Calculated properties

When P2O3S2 (space group I213) is calculated with r2SCAN+rVV10, the cell volume per atom is 18 Å^3/atom. Measurements on P2O3S2 (I-4c2) find a volume of 19.88 Å³/atom (diffraction).
When Be3Cu2Os (space group P4/mmm, tetragonal) is calculated with r2SCAN, the cell volume per atom is 10 Å^3/atom.
When Sn2RbI2F (space group P-3m1, trigonal) is calculated with r2SCAN+rVV10, the cell volume per atom is 37 Å^3/atom.
When ScBaKF6 (space group P3m1, trigonal) is calculated with r2SCAN, the cell volume per atom is 15 Å^3/atom.
When IrMo2B2 (space group Immm, orthorhombic) is calculated with r2SCAN+rVV10, the cell volume per atom is 11 Å^3/atom. In the lab, IrMo2B2 (Pnnm) shows a volume of 11.20 Å³/atom (diffraction).
When orthorhombic HgO is calculated with r2SCAN, the cell volume per atom is 17 Å^3/atom. In the lab, it shows a volume of 16.07 Å³/atom (diffraction).
When alpha-quartz GeO2 is calculated with r2SCAN, the cell volume per atom is 14 Å^3/atom. In experiments on it, the volume is 13.53 Å³/atom (diffraction).
We ran r2SCAN on Li2PdGe (space group F-43m) and found that its cell volume per atom is 14 Å^3/atom.
We ran r2SCAN+rVV10 on VRbF6 (space group R-3, rhombohedral) and found that its cell volume per atom is 14 Å^3/atom.
When CrSBr (space group F-43m, cubic) is calculated with r2SCAN+rVV10, the cell volume per atom is 22 Å^3/atom.
We ran r2SCAN+rVV10 on SnRa3Se3S (space group R3m, rhombohedral) and found that its cell volume per atom is 36 Å^3/atom.
We ran r2SCAN+D4 on CuGeSe2Br (space group Pmn2_1, orthorhombic) and found that its cell volume per atom is 25 Å^3/atom.